First-principles data

r2SCAN+rVV10 with HSE06 band edges gives Hg on Cu's site in Cu2HgSnTe4 in I-42m (in the growth that favours it most) (remark: further charges may be stable) a defect formation energy E^f for a mid-gap Fermi level of 0.25 eV. r2SCAN with HSE06 band edges gives a vacancy on the tantalum sublattice in barium yttrium tantalum oxide Ba2YTaO6 in Fm-3m (remark: The perfect crystal gains by a distortion that a defect or a carrier set off in another calculation, so it is probably unstable at 0 K, and these numbers are for the undistorted form) a (+3/+2) CTL above the VBM of 1.24 eV, a (+3/+2) CTL below the CBM of 3.72 eV, a (+2/−1) CTL above the VBM of 1.51 eV, a (+2/−1) CTL below the CBM of 3.45 eV, a (−4/−5) CTL above the VBM of 2.13 eV and a (−4/−5) CTL below the CBM of 2.83 eV. r²SCAN predicts that the (001) surface of yttrium nickel silicide YNi4Si in Cmmm (outermost layer Ni2Si, subsurface YNi2) has a WF of 5.0 eV. r2SCAN+U gives a neutral vacancy on the oxygen sublattice in holmium chromium oxide HoCrO4 in I4122 (oxygen chemical potential at its upper limit) a change in total magnetic moment excluding 4f moments of 2 Bohr magnetons. r2SCAN+rVV10 predicts that the (0001) surface of Ca5As3 in P63/mcm (ending in half a plane of Ca over Ca3As3) has a shift of the outer Ca atoms toward the vacuum, relative to the slab midplane of -0.17 Å. HSE06 gives the (021) surface of yttrium bismuth oxide YBiO4 in C2/c (outermost layer a half layer of O, subsurface O, a half layer of O and O, from the bulk band edges) an ionization potential of 7.4 eV. r²SCAN predicts that the (010) surface of beta-NaFeO2-type MgN2Sn (outermost layer MgN2Sn, subsurface MgN2Sn, pattern: 2 of 2 that end so) has an E_CBM − ESS (lowest unoccupied surface state) of 0.10 eV and a tensile surface stress τ averaged over in-plane directions of -0.5 N/m. r2SCAN+rVV10 with HSE06 band edges predicts that a fluorine atom occupying a tellurium lattice site in Cd3S2Te in Fdd2 (in the growth regime where the defect forms most readily) has an E_f(q = +1, EF = E_VBM) of -0.10 eV and an E_f(q = -1, EF = E_VBM) of 2.92 eV. r²SCAN predicts that the (111) surface of antiperovskite AgMn3N (outermost layer N, subsurface Mn3Ag) has a WF of 4.7 eV. r2SCAN+rVV10 with HSE06 band edges predicts that F on Te's site in AgCuAl2Te4 in I-4 (in the growth that favours it most) has a defect formation energy E^f for a mid-gap Fermi level of 2.72 eV. r2SCAN+rVV10 with HSE06 band edges gives a magnesium atom occupying a bismuth lattice site in α-Bi2O5Se (Wyckoff position 4c at (0.38, 0.25, 0.47)) (remark: further charges may be stable) a (0/−1) CTL above the VBM of 0.71 eV and a (0/−1) CTL below the CBM of 3.35 eV. r²SCAN predicts that the (001) surface of zirconium niobium carbide Zr5NbC5 in C2/m (outermost layer a half layer of Zr, subsurface ZrC) has a tensile surface stress τ averaged over in-plane directions of 1.3 N/m. r2SCAN+rVV10 predicts that ordered Cd0.5Zn0.5Se in I-42d has a computed bandgap of 1.4 eV. Experimentally, Cd0.5Zn0.5Se (alloy, F-43m) has a band gap of 2.1 eV (experimental value quoted from Adachi's 2009 compilation). r²SCAN predicts that a small electron polaron in GeO8Ti3 in C222 (remark: no self-trapped carrier was found) has a self-trapping energy of 0.00 eV. r2SCAN with HSE06 band edges predicts that a vacancy on the potassium sublattice in KLaNaNbO5 in P4/nmm (in the growth regime where the defect forms most readily) (remark: further charges may be stable) has an E_f(q = 0, EF = E_VBM) of 1.37 eV and an E_f(q = -1, EF = E_VBM) of 2.62 eV. r2SCAN+rVV10 predicts that a neutral vacancy on the tellurium sublattice in ordered Cd0.2Zn0.8Te0.8S0.2 in Imm2 (Wyckoff 4d, x = 0, y = 0.1, z = 0.3, tellurium-rich growth conditions) has an E_f (unrelaxed) of 4.27 eV and a Δμ_tot of 0.0 Bohr magnetons.